GGA-PBE run on CuNiCo (space group P3m1), +1.5% equibiaxial strain in (10-10) finished: magnetization M = 0.70 μB/atom
PBE0 run on BST 50/50 (space group Pm), P = 4 GPa finished: calculated band gap E_g = 4.23 eV [measured: BaSrTi2O6 (alloy, Pm-3m): band gap 3.46 eV (film, optical absorption edge)]
GGA-PBE run on Ga4In2Se3S3, 2D form, uniaxial ε = +1.5% along the shortest lattice translation (remark: doubtful) finished: ionisation energy = 5.97 eV
LDA run on α-stannous sulfide (space group Pnma) finished: Hill-averaged shear modulus G_H = 26.90 GPa, aggregate Young's modulus Y (VRH) = 67.20 GPa, ν (Hill average) = 0.249 [measured: shear modulus 23.11 GPa (polycrystal, 97% dense, ultrasonic speeds), Young's modulus 39.6 GPa (ultrasonic pulse echo), Poisson's ratio 0.37 (ultrasonic pulse echo)]